[MACE-MPA-0 (machine-learned potential)] NbZrPb2O6 in P4/mmm (remark: without LO-TO splitting): highest zone-center phonon = 615 cm-1
[GGA-PBEsol] TiLi8O6 in R-3 (remark: without LO-TO splitting): highest zone-center phonon = 656 cm-1
[LDA] BN in Fmm2, ε_[010] = -1%, uniaxial (remark: without LO-TO splitting): highest zone-center phonon = 1380 cm-1 [measured: unstrained BN (hexagonal, AA' stacking, P63/mmc): highest zone-centre phonon = 1366 cm⁻¹ (Raman spectroscopy)]
[GGA-PBEsol] PbSb2O6-type CaSb2O6 (remark: without LO-TO splitting): highest zone-center phonon = 648 cm-1
[Stillinger-Weber (force field)] HgCd5Te6 in P3m1 (remark: without LO-TO splitting): highest zone-center phonon = 203 cm-1
[PET-OMat-S (machine-learned potential)] Ni2Fe in I4/mmm, lattice fixed to that of PtNi2 (remark: without LO-TO splitting): highest zone-center phonon = 228 cm-1
[PET-MAD-S 1.6 (machine-learned potential)] NaKI2 in R-3m (remark: without LO-TO splitting): highest zone-center phonon = 152 cm-1
[EAM (force field)] Ni2CoFe in F-43m (remark: without LO-TO splitting): highest zone-center phonon = 276 cm-1
[PET-OMat-S (machine-learned potential)] Mg8S3Se3Te2 in P3m1 (remark: without LO-TO splitting): highest zone-center phonon = 375 cm-1
[GGA-PBE] Al2S3 in R-3c, -3% isotropic strain within the (0001) plane (remark: without LO-TO splitting): highest zone-center phonon = 424 cm-1
[PET-OMat-S+D3(BJ) (machine-learned potential)] InGaSb2 in P3m1, +2% biaxial strain in the (0001) plane (remark: without LO-TO splitting): highest zone-center phonon = 196 cm-1
[GGA-PBE] tetragonal SrC2, ε_[001] = +3%, uniaxial (remark: without LO-TO splitting): highest zone-center phonon = 1841 cm-1 [measured: unstrained SrC2 (I4/mmm): highest zone-centre phonon = 1850 cm⁻¹ (powder)]
[GGA-PBEsol] WTiC2 in Pmm2 (remark: without LO-TO splitting): highest zone-center phonon = 639 cm-1
[SevenNet-l3i5+D3(BJ) (machine-learned potential)] Li2YBiS4 in C2/m (remark: without LO-TO splitting): highest zone-center phonon = 296 cm-1
[GGA-PBEsol] BaSO3 in P21/m (remark: without LO-TO splitting): highest zone-center phonon = 929 cm-1
[rev-vdW-DF2] δ′-Al3Li in Pm-3m (remark: without LO-TO splitting): highest zone-center phonon = 362 cm-1
[PET-OMat-S (machine-learned potential)] Pd2NiSi6 in I4/mmm, on the lattice of Co2NiSi6 (remark: without LO-TO splitting): highest zone-center phonon = 487 cm-1
[PET-OMat-S (machine-learned potential)] NbMg2 in Fddd (remark: without LO-TO splitting): highest zone-center phonon = 291 cm-1
[GGA-PBE] D022 Al3Ti, ε_[110] = -2.4%, uniaxial (remark: without LO-TO splitting): highest zone-center phonon = 377 cm-1
[GGA-PBEsol] AlZnScO4 in R3m, -2% isotropic strain within the (0001) plane (remark: without LO-TO splitting): highest zone-center phonon = 689 cm-1
[GGA-PBEsol] Ruddlesden-Popper SnSr2O4 in I4/mmm, +2.4% isotropic strain within the (100) plane (remark: without LO-TO splitting): highest zone-center phonon = 737 cm-1
[GGA-PBE] GaAlIn2P3As in Pmm2 (remark: without LO-TO splitting): highest zone-center phonon = 378 cm-1
[PBE+D3(BJ)] WMoS3Se in P3m1, +3% biaxial strain in the (0001) plane, other dimensions held (remark: without LO-TO splitting): highest zone-center phonon = 429 cm-1
[GGA-PBE] InBSb2 in P-4m2, -1% biaxial strain in the (001) plane (remark: without LO-TO splitting): highest zone-center phonon = 479 cm-1